Simulation summary

| formula | symmetry | system | theory | calculated lowest direct bandgap [eV] | lab value |
|---|---|---|---|---|---|
| GeBi₂Te₄ | R3m | sheet, 1 layer thick | r2SCAN+rVV10 | 0.764 | bulk GeBi2Te4 (R-3m): band gap 0.2 eV |
| SnO2 | I-42d | (110) surface, 10.3 Å film | HSE06@PBE | 3.150 | bulk SnO2 (rutile, P42/mnm): band gap 3.7 eV (0 K) |